Calculated properties

We ran r2SCAN+D3(BJ) on a neutral Sn vacancy (VSn) in monoclinic SnGeS₂Se₂ in C2/m, #12 (periodic cell with 36 atoms) (remark: doubtful: the cell, or its vacuum, may be too small for this result) and found that its theoretical widest gap near the Fermi level is 0.374 eV and its theoretical gap between filled and empty levels is 0.374 eV. When Cu2Sb-type manganese aluminum germanide(001) surface (11.7 Å thick film) is calculated with PBE, the density of states within about 0.2 eV of the Fermi level is 0.472 states/eV per atom, the spin polarisation near the Fermi level is 1.90 % and the largest spin moment on one atom is 2.038 μB. When the (112̄0) facet of rhombohedral lithium bismuthate (LiBiO₃) in R3̄c, #167 (10.9 Å thick film) is calculated with r2SCAN (remark: doubtful: it includes the strain energy of another functional's geometry), the surface energy is 1.24 J/m². When Bi substituting for W in NbWCN in Pmm2 (25% Bi) is calculated with PBE, the density of states within about 0.4 eV of the Fermi level is 0.266 states/eV per atom. We ran revPBE on Ga2AlAsSb2 in P3m1 and found that its theoretical gap between filled and empty levels is 0.000 eV. When cubic zirconium silicate (ZrSiO₄) in F4̄3m, #216 is calculated with PBE, the volume is 23.8 Å³ per atom. Measurements on ZrSiO4 (I41/amd) find a volume of 10.94 Å³/atom (diffraction). When rhombohedral VTaC₂ in R3̄m, #166 is calculated with PBE, the lattice constant a is 3.076 Å, the lattice constant c is 14.87 Å, the density is 10.46 g/cm³, the mean distance to the nearest neighbour is 2.149 Å and the shortest distance between two atoms is 2.132 Å. When a N-on-O substitution (NO) (next to 1 Ga and 2 Ge) in monoclinic Ga₂Al₂GeO₈ in C2/m, #12 (1 of 16 replaced) is calculated with r2SCAN, the net spin moment of the cell is 1 μB and the largest spin moment on one atom is 0.643 μB. We ran PBE0@PBE on the (010) facet of monoclinic silica (SiO₂) in Cc, #9 (13.2 Å thick film) and found that its theoretical band gap is 4.30 eV. Experiment gives bulk SiO2 (quartz, P3121) a band gap of 9.0 eV (approximate). When orthorhombic SnGe₅ in Imm2, #44 (biaxially strained by +1.6% in the (100) plane ({110} in cubic notation)) is calculated with PBEsol, the density of states within about 0.4 eV of the Fermi level is 0.073 states/eV per atom. We ran r2SCAN+D3(BJ) on an As-on-S substitution (AsS) (next to 3 Sn) in trigonal TiSnS₂Se₂ in P3m1, #156 (1 of 8 replaced) and found that its lattice constant a is 3.619 Å, its lattice constant c is 12.13 Å, its mean distance from the doped site to its 3 nearest neighbours is 2.671 Å and its change in volume per atom is 0.565 %. We ran optB88-vdW on an isolated sheet of Ge₂RhVTe₆ and found that its work function is 5.12 eV. We ran MACE-MPA-0+D3(BJ) (machine-learned potential) on an isolated sheet of tetragonal lithium hydroxide (LiOH) in P4/nmm, #129 (2-layer slab) and found that its cleavage energy is 0.30 J/m². We ran r2SCAN on orthorhombic YIrC₂(110) surface in Amm2, #38 (8.5 Å thick film) (remark: doubtful: it includes the strain energy of another functional's geometry) and found that its surface energy is 1.35 J/m². When trigonal ordered In₀.₅Al₀.₅N(112̄0) surface in P3m1, #156 (6.6 Å thick film) is calculated with PBEsol, the ionization potential is 5.48 eV. We ran PBEsol on trigonal Al₅GaAs₆(101̄0) surface in P31m, #157 (6.1 Å thick film) and found that its theoretical band gap is 0.89 eV. When CoNiAl2O6 in R3 is calculated with PET-OMat-S (machine-learned potential), the transverse speed of sound in a polycrystal is 4.713 km/s and the elastic Debye temperature is 749.2 K. When CaRuO3 in Pnma is calculated with HSE06, the net moment is 0.40 μB per atom. We ran MACE-MPA-0 (machine-learned potential) on rhombohedral Si₂CGe in R3m, #160 and found that its volume is 15.7 Å³ per atom. We ran PBE+D3(BJ) on WMoTe4 in Pm and found that its volume is 24.3 Å³ per atom. When PbMgSe2 in R-3m is calculated with PBEsol, the theoretical band gap is 0.64 eV. When BaPtAs in P213 is calculated with PBEsol, the lattice constant a is 6.718 Å, the density is 8.925 g/cm³, the mean distance to the nearest neighbour is 2.721 Å and the shortest distance between two atoms is 2.435 Å. Experimentally, BaPtAs (P213) has a = 6.716 Å (SrSi2-type derivative). When the (11-20) surface of TaNbP2 in P-6m2 (10.0 Å film) is calculated with PBE, the mean distance to the nearest neighbour is 2.502 Å, the distance between the film's outermost nuclei is 8.393 Å and the shortest distance between two atoms is 2.461 Å. We ran PBE+D3(BJ) on a Si-on-Ga substitution (SiGa) (site 2 of 3) in trigonal ordered In₀.₂₅Ga₀.₇₅Se in P3m1, #156 (1 of 12 replaced) and found that its lattice constant a is 3.845 Å, its lattice constant c is 15.92 Å, its mean distance from the doped site to its 4 nearest neighbours is 2.398 Å and its change in volume per atom is -0.509 %. We ran PBE on neutral Ni on the Zr site (NiZr) in AuBe5-type ZrNi₅ in F4̄3m, #216 (periodic cell with 24 atoms) and found that its mean outward shift of the defect site's first shell of neighbours is -0.040 Å and its largest shift of a host atom is 0.065 Å. We ran MACE-MPA-0+D3(BJ) (machine-learned potential) on monoclinic Bi₃SbSe₂Te₄ in Pm, #6 and found that its lowest optical phonon at the zone centre (negative if imaginary) is 42.07 cm⁻¹. We ran r2SCAN on a Cd-on-Ga substitution (CdGa) (site 1 of 3) in monoclinic ordered Ga₀.₆Al₀.₄As in Cm, #8 (1 of 9 replaced) (remark: doubtful) and found that its substitution energy is 1.22 eV. We ran HSE06@PBE on rhombohedral In₂AlGaO₆ in R3, #146 and found that its theoretical band gap is 3.76 eV. We ran PBEsol on orthorhombic ordered AlP₀.₇₅As₀.₂₅ in Amm2, #38 and found that its volume is 21.1 Å³ per atom. We ran PBE on a (110) slab of boron phosphide (BP) (approximately 10 Å thick, with As on the outermost P sites) and found that its ionization potential is 5.22 eV. We ran PBE on a Ga-on-Ge substitution (GaGe) in orthorhombic HfTiSiGe in Pmmm, #47 (25% Ga doping) and found that its density of states within about 0.4 eV of the Fermi level is 0.556 states/eV per atom. When the (110) surface of Pb5S4Te in I4/m (13.4 Å film) is calculated with PBEsol, the surface energy is 0.35 J/m².